Task: estimate the PBEsol result for monoclinic InS2Sc4Se (space group P2/m, No. 10).
Answer: formation energy per atom -1.46 eV/atom

Q: What does PET-MAD-S 1.6 (machine-learned potential) give for bcc tantalum (sheared by +2.25% between the [001] and [110] axes)?
A: The ΔE vs. the undeformed cell is 1.295 meV per atom and the shear component of the stress tensor is 1.070 GPa.

Q: What does PET-MAD-S 1.6 (machine-learned potential) give for trigonal CdSSe5Zn5 (space group P3m1, No. 156)?
A: The volume per atom is 23.2 Å3/atom.

Task: estimate the HSE06 result for orthorhombic ordered Ba0.75Sr0.25NiO2 (space group Imm2, No. 44) (+1% strain along [001], no Poisson relaxation).
Answer: calculated E_gap 2.91 eV

Q: What does PET-OMAD-S (machine-learned potential) give for trigonal BeSe7TeZn7 (space group P3m1, No. 156)?
A: The elastic constant C44 is 24.76 GPa, the Poisson's ratio (Hill) is 0.301, the polycrystalline P-wave velocity is 4.343 km s⁻¹, the S-wave velocity of the polycrystalline material is 2.315 km s⁻¹ and the ΘD (elastic) is 273.2 K.

Q: What does r2SCAN+rVV10 give for tetragonal ClNiO3Sr2 (space group P4/nmm, No. 129)?
A: The N(E) within ~0.4 eV of EF is 0.253 states/eV per atom, the spin polarization near the Fermi level is 55.44 % and the largest single-site spin moment (m_max) is 0.928 μ_B.

Q: What does r2SCAN give for cubic Cu2FeGa (space group Fm-3m, No. 225) (at 6 gigapascals)?
A: The unit-cell parameter a is 5.766 Å, the crystal density is 8.753 g/cm3, the average nearest-neighbour interatomic distance is 2.497 Å and the average distance from the Cu site to its 8 nearest neighbors is 2.497 Å.

Task: estimate the WC result for trigonal BeCaHSb (space group P3m1, No. 156).
Answer: calculated direct band gap 1.792 eV

Q: What does PBEsol give for tetragonal lanthanum cobaltite (space group P4/mbm, No. 127) (remark: doubtful)?
A: The volume per atom is 10.9 Å3/atom.
In the lab, LaCoO3 (Pm-3m) shows a volume of 11.15 Å³/atom (diffraction).

Task: estimate the rev-vdW-DF2 result for trigonal ordered MoSe0.25Te1.75 (space group P3m1, No. 156) (-3.6% biaxial strain parallel to (0001), zero out-of-plane strain).
Answer: calculated direct band gap 0.774 eV

Q: What does HSE06+D3(BJ) give for orthorhombic germanium tetrafluoride (space group Fdd2, No. 43)?
A: The calculated E_gap is 7.89 eV.

Q: What does PBEsol give for Fr2NiF6 (space group Fm-3m) (+0.75% biaxial strain in the (001) plane)?
A: The volume per atom is 20.4 Å3/atom.

Q: What does r2SCAN+rVV10 give for tetragonal Al2MgY3 (space group P4/mmm, No. 123) (remark: doubtful: it includes the strain energy of another functional's geometry)?
A: The formation energy per atom is -0.37 eV/atom.

Task: estimate the r2SCAN+D3(BJ) result for monoclinic tetracyanoethylene (space group P21/c, No. 14) (remark: doubtful).
Answer: b-axis lattice constant 6.032 Å
In the lab, C6N4 (P21/c) shows b = 6.214 Å (295 K, diffraction, on the paper's own axes).

Task: estimate the r2SCAN result for trigonal Ag2BaMgO8V2 (space group P-3, No. 147) (ε_[0001] = -0.8%, uniaxial).
Answer: ΔE vs. the undeformed cell 0.353 meV per atom and uniaxial normal stress (compression negative) -0.787 GPa

Q: What does HSE06 give for PtPd6Au (space group P4/mmm)?
A: The N(E) within ~0.2 eV of EF is 0.912 states/eV per atom.

Q: What does OFR2 give for tetragonal Ca2Cd3Ga4Ni (space group P-4m2, No. 115) (remark: doubtful: it includes the strain energy of another functional's geometry)?
A: The formation energy per atom is -0.24 eV/atom.

Q: What does r2SCAN+SOC give for tetragonal AgAl5Cu4 (space group P4/mmm, No. 123) (+2.4% strain along [110], no Poisson relaxation)?
A: The N(E) within ~0.2 eV of EF is 0.292 states/eV per atom.

Task: estimate the MACE-MPA-0 (machine-learned potential) result for tetragonal Lu3Ni2Pd (space group P4/mmm, No. 123) (-1% (100) biaxial strain).
Answer: volume per atom 18.7 Å3/atom

Q: What does AM05 give for Fe4Pt3Pd (space group Pmmm)?
A: The net magnetic moment μ is 1.66 μ_B/atom.

Q: What does PBEsol give for tetragonal MoO8Ti2Zr (space group P422, No. 89) (at 3 gigapascals)?
A: The N(E) within ~0.4 eV of EF is 0.238 states/eV per atom, the spin polarization near the Fermi level is 43.09 % and the largest single-site spin moment (m_max) is 1.505 μ_B.

Q: What does r2SCAN give for monoclinic CaCl4Mn (space group P2/m, No. 10)?
A: The net magnetic moment μ is 0.83 μ_B/atom.

Q: What does MACE-MPA-0+D3(BJ) (machine-learned potential) give for ScCr2AlO6 (space group R3)?
A: The elastic constant C44 is 106.2 GPa, the Poisson's ratio (Hill) is 0.305, the polycrystalline P-wave velocity is 8.766 km s⁻¹, the S-wave velocity of the polycrystalline material is 4.638 km s⁻¹ and the ΘD (elastic) is 713.6 K.

Task: estimate the r2SCAN result for RuB (space group P-6m2).
Answer: unit-cell parameter a 2.859 Å, unit-cell edge length c 2.847 Å, crystal density 9.216 g/cm3, average nearest-neighbour interatomic distance 2.180 Å, d_min(B–first shell) 2.180 Å and first-shell B bond distance (max.) 2.180 Å
As measured, it has a = 2.851, c = 2.855 Å (experimental value quoted from the source's ref. 10).

Task: estimate the r2SCAN result for hexagonal B4CrFe (space group P6/mmm, No. 191) (remark: doubtful: it relaxed to a cell whose proportions differ from the given one's by over 8%).
Answer: calculated E_gap 0.00 eV

Task: estimate the r2SCAN result for orthorhombic In2LuNi (space group Cmcm, No. 63) (-1.2% (001) biaxial strain).
Answer: volume per atom 19.7 Å3/atom

Task: estimate the RPA@r2SCAN result for orthorhombic CN2Ti3W (space group Imm2, No. 44).
Answer: formation energy per atom -1.07 eV/atom

Task: estimate the PBEsol result for rhombohedral In7Pd2Y3 (space group R-3m, No. 166).
Answer: calculated E_gap 0.00 eV

Q: What does PBEsol give for tetragonal CaNiO (space group P42/mmc, No. 131)?
A: The volume per atom is 14.1 Å3/atom.

Q: What does HSE06 give for tetragonal ordered PbS0.4Se0.2Te0.4 (space group I4mm, No. 107)?
A: The calculated direct band gap is 1.032 eV.

Q: What does HSE06 give for hexagonal HgKRbSb (space group P-6m2, No. 187)?
A: The N(E) within ~0.2 eV of EF is 0.391 states/eV per atom.

Q: What does r2SCAN give for tetragonal Br4Rb2S (space group I4/mmm, No. 139)?
A: The Voigt–Reuss–Hill shear modulus is 6.40 GPa, the Young's modulus E in the Hill approximation is 16.06 GPa, the elastic constant C11 is 19.90 GPa, the elastic constant C12 is 5.70 GPa and the elastic constant C13 is 7.01 GPa.